Computed values

elpasolite F6NaRb2Sm | G₀W₀@r²SCAN (remark: 4f levels left out) | least direct gap by G0W0 from r2SCAN: 10.88 eV | excess of the least direct gap over the band gap by G0W0 from r2SCAN: 0.00 eV
LaO4Y (Cm), start: r²SCAN | G₀W₀@r²SCAN | least direct gap by G0W0 from r2SCAN: 6.26 eV | excess of the least direct gap over the band gap by G0W0 from r2SCAN: 0.19 eV
N2SrTi (P4/nmm), start: r²SCAN | G₀W₀@r²SCAN | least direct gap by G0W0 from r2SCAN: 2.09 eV | excess of the least direct gap over the band gap by G0W0 from r2SCAN: 0.02 eV [experiment: band gap = 1.63 eV (polycrystal, optical absorption edge)]
monoclinic As2Se3 (P21/c), start: r²SCAN | G₀W₀@r²SCAN | least direct gap by G0W0 from r2SCAN: 2.43 eV | excess of the least direct gap over the band gap by G0W0 from r2SCAN: 0.23 eV [experiment: As2Se3 (phase not stated): smallest direct gap = 2.0 eV (single crystal, 300 K, optical absorption)]
N2NaTa (R-3m), start: r²SCAN | G₀W₀@r²SCAN | least direct gap by G0W0 from r2SCAN: 2.94 eV | excess of the least direct gap over the band gap by G0W0 from r2SCAN: 0.64 eV
BiNbO4 (P-1), start: r²SCAN | G₀W₀@r²SCAN | least direct gap by G0W0 from r2SCAN: 4.17 eV | excess of the least direct gap over the band gap by G0W0 from r2SCAN: 0.02 eV [experiment: optical gap = 3.36 eV (at an unstated temperature, by diffuse reflectance, on a polycrystal)]
BeCdP4Sn2 (I-4), start: r²SCAN | G₀W₀@r²SCAN | least direct gap by G0W0 from r2SCAN: 1.69 eV | excess of the least direct gap over the band gap by G0W0 from r2SCAN: 0.00 eV
olivine-type Mg2Se4Si, start: r²SCAN | G₀W₀@r²SCAN | least direct gap by G0W0 from r2SCAN: 3.85 eV | excess of the least direct gap over the band gap by G0W0 from r2SCAN: 0.00 eV